Task: estimate the DFT-r2SCAN result for TeO3 (R-3c) (+1.5% uniaxial strain along [0001]).
Answer: strain energy 1.751 meV per atom and uniaxial stress (tension positive) 3.370 GPa

Task: estimate the DFT-PBEsol result for Y2N (I41/amd).
Answer: average DOS within approximately ±0.2 eV of the Fermi level 0.964 states/eV per atom

Task: estimate the DFT-HSE06 result for LaCuGe$_{2}$Si (I4mm) (remark: doubtful: it includes the strain energy of another functional's geometry).
Answer: formation energy -0.5 eV/atom

Q: What does DFT-PBEsol give for SnPbHf2O6 (R3m)?
A: The B$_{0}$ is 134 GPa.

Q: What does DFT-HSE06 give for Li4Se3S (P3m1) (+3.6% shear strain between [0001] and [11-20])?
A: The calculated band gap is 1.3 eV.

Task: estimate the DFT-HSE06 result for GaBAl$_{4}$N$_{6}$ (Cm) (remark: doubtful: it includes the strain energy of another functional's geometry).
Answer: ΔH$_{mix}$ relative to GaAl$_{2}$N$_{3}$ (Imm2) and BAl$_{2}$N$_{3}$ (Imm2) 27.68 meV per atom

Q: What does DFT-PBEsol give for monoclinic MgSSe4TeZn5 (No. 8)?
A: The polycrystalline P-wave velocity is 4.322 km s⁻¹, the aggregate shear-wave velocity V$_{S}$ is 2.218 km s⁻¹ and the Θ$_{D}$ (elastic) is 258.9 K.

When BiKF6 (P-4c2) is measured, the volume is 17.33 Å³/atom (diffraction).
Task: estimate the DFT-HSE06 result for trigonal BiKF6 (P312).
Answer: average volume per atom 21 A^3/atom

Task: estimate the AM05 result for Fe6SnSi (P4/mmm).
Answer: calculated band gap 0.0 eV

Q: What does DFT (LDA) give for SnSO (P2$_{1}$2$_{1}$2)?
A: The average volume per atom is 18 A^3/atom.

Task: estimate the BEEF-vdW result for In$_{4}$PAs$_{3}$ (P3m1) (remark: without LO-TO splitting).
Answer: highest phonon wavenumber at q = 0 (without LO–TO splitting) 292 cm⁻¹

Q: What does HSEsol give for K$_{3}$O$_{4}$F (I4/mmm)?
A: The average volume per atom is 17 A^3/atom.

Q: What does DFT-r2SCAN give for Cu$_{7}$Ga (Fm$\bar{3}$m) (remark: doubtful: the k-mesh, or the interpolation on it, may be too coarse)?
A: The average DOS within approximately ±0.2 eV of the Fermi level is 0.239 states/eV per atom.

Task: estimate the DD-RSH-CAM result for SrCaS$_{2}$ (R$\bar{3}$m) (+2% (10$\bar{1}$0) biaxial strain).
Answer: calculated band gap 4.0 eV

Q: What does HISS give for Y6C3Se2S (C2/m)?
A: The ΔH$_{mix}$ relative to Y$_{2}$CS (R$\bar{3}$m) and Y$_{2}$CSe (R$\bar{3}$m) is 5.137 meV per atom.

Task: estimate the DFT (LDA) result for MgCd$_{3}$STe$_{3}$ (Pm) (remark: doubtful: it includes the strain energy of another functional's geometry).
Answer: formation energy -0.5 eV/atom

Task: estimate the DFT-HSE06 result for Ba$_{5}$Bi$_{2}$OSe (P4/mmm) (at the lattice parameters of Ba$_{5}$Bi$_{2}$OTe).
Answer: calculated E$_{g}$^dir 1.072 eV

Q: What does PET-OMAD-S (machine-learned potential) give for CaMgIn (P4/nmm) (remark: without LO-TO splitting)?
A: The highest phonon wavenumber at q = 0 (without LO–TO splitting) is 230 cm⁻¹.

Task: estimate the HSE12 result for CaZrCo$_{2}$ (P4/mmm) (at the lattice parameters of CaZrIr$_{2}$) (remark: doubtful; without LO-TO splitting).
Answer: highest phonon wavenumber at q = 0 (without LO–TO splitting) 216 cm⁻¹

Q: What does DFT-PBEsol give for FrLiHgS$_{2}$ (I$\bar{4}$m2)?
A: The second-order elastic constant C$_{13}$ is 17.36 GPa, the second-order elastic constant C$_{33}$ is 41.55 GPa, the second-order elastic constant C$_{44}$ is 14.97 GPa, the ν$_{VRH}$ is 0.253, the polycrystalline P-wave velocity is 2.814 km s⁻¹ and the aggregate shear-wave velocity V$_{S}$ is 1.619 km s⁻¹.

Experimentally, unstrained WCo3 (P63/mmc) has a volume of 11.69 Å³/atom (diffraction).
Q: What does BEEF-vdW give for D019 WCo$_{3}$ (-3% (10$\bar{1}$0) biaxial strain) (remark: doubtful)?
A: The average volume per atom is 11 A^3/atom.

Task: estimate the DFT-r2SCAN result for Al4Ag2MoNb (P-4m2) (on the lattice of NbMoCu2Al4).
Answer: mean distance to the closest neighbouring atom 2.596 Å and average distance from the Ag site to its 12 nearest neighbors 2.757 Å

Q: What does DFT-HSE06 give for La2AgAl7 (P4mm)?
A: The average volume per atom is 21 A^3/atom.

Task: estimate the DFT-HSE06 result for manganese monoselenide (MnSe) (I$\bar{4}$m2).
Answer: net spin moment 0.0 μB/atom

Q: What does SG4 give for cubic perovskite BaMoO3 (Pm-3m) (-2% uniaxial strain along [111])?
A: The lowest zone-center optical phonon frequency (negative if imaginary) is 134.6 cm⁻¹.

Task: estimate the PET-OMat-S (machine-learned potential) result for Ba$_{2}$BiTaO$_{6}$ (R$\bar{3}$) (-2% (10$\bar{1}$0) biaxial strain).
Answer: average volume per atom 16 A^3/atom

Task: estimate the HSE06+BSE result for strontium metatantalate (SrTa$_{2}$O$_{6}$) (C2/m) (at the lattice parameters of CaTa$_{2}$O$_{6}$).
Answer: binding energy E$_{bind}$ of the lowest momentum-direct exciton 0.921 eV, excitation energy of the lowest-lying bright excitonic state 5.008 eV and refractive index at λ = 589 nm from the Bethe–Salpeter equation 2.051

Q: What does DFT-r2SCAN give for In3GaP4 (R3m)?
A: The lattice constant a is 4.097 Å, the unit cell dimension c is 40.26 Å, the density is 4.581 g/cm³ and the mean distance to the closest neighbouring atom is 2.480 Å.

Task: estimate the DFT-HSE06 result for Al6P2As3Sb (P-4m2).
Answer: calculated E$_{g}$^dir 1.622 eV

Task: estimate the DFT-HSE06 result for SrAg$_{2}$Se$_{2}$ (P$\bar{3}$m1).
Answer: lattice constant a 4.461 Å, unit cell dimension c 7.257 Å, density 6.125 g/cm³, mean distance to the closest neighbouring atom 2.829 Å and closest interatomic contact involving silver 2.758 Å

Task: estimate the PET-OMat-S (machine-learned potential) result for TiTa$_{2}$Mo (F$\bar{4}$3m).
Answer: B$_{0}$ 172 GPa

Task: estimate the optB88-vdW result for SrCaGe$_{2}$Se$_{4}$ (P2/m) (-1.2% (001) biaxial strain).
Answer: average volume per atom 26 A^3/atom